DFT results

Zn3CoTaN4 (Pm) / r2SCAN meta-GGA (remark: the magnetic order is undecided) / magnetic moment: 0.22 μ_B/atom
BiPtTiO6 (bismuth platinum titanium oxide) (P212121) / r2SCAN+rVV10 / magnetic moment: 0.00 μ_B/atom
Ti4CO2 (C2/c) / r2SCAN+rVV10 / magnetic moment: 0.00 μ_B/atom
Ge2Sb2Te5 (R-3m) / vdW-DF3-opt2 / magnetic moment: 0.00 μ_B/atom
MnFeB2 (manganese iron boride) (I41md) / DFT (PBEsol) / magnetic moment: 0.82 μ_B/atom [experimental value: MnFeB2 (alloy, Pnma): saturation moment per atom = 0.6816 μB (magnetometry)]
Mo4Si (molybdenum silicide) (R32) / r2SCAN meta-GGA / magnetic moment: 0.00 μ_B/atom
TaIr12In3B2 (tantalum iridium indium boride) (Pn-3m) / r2SCAN meta-GGA / magnetic moment: 0.00 μ_B/atom
Zn3FeO4 (zinc iron oxide) (Pca21) / r2SCAN+U / magnetic moment: 0.00 μ_B/atom
Y-Ni-Al compound YNi2Al3 (P6/mmm) / r2SCAN meta-GGA / magnetic moment: 0.00 μ_B/atom
BaFeCo8Si4 (barium iron cobalt silicide) (I4/mcm) / r2SCAN meta-GGA / magnetic moment: 0.85 μ_B/atom
Cu4TaO4 (P2) / r2SCAN meta-GGA / magnetic moment: 0.00 μ_B/atom
VSbP (P1) / r2SCAN+rVV10 / magnetic moment: 0.03 μ_B/atom
Mg9N2Te6 (Fm-3m) / r2SCAN+rVV10 / magnetic moment: 0.00 μ_B/atom
LiTa12O12 (Im-3m) / r2SCAN meta-GGA / magnetic moment: 0.00 μ_B/atom
Fe4CoB3 (iron cobalt boride) (I4/mcm) / DFT (PBEsol) / magnetic moment: 0.90 μ_B/atom
IrMoO5 (iridium molybdenum oxide) (C2/c) / r2SCAN+rVV10 (remark: the magnetic order is undecided) / magnetic moment: 0.03 μ_B/atom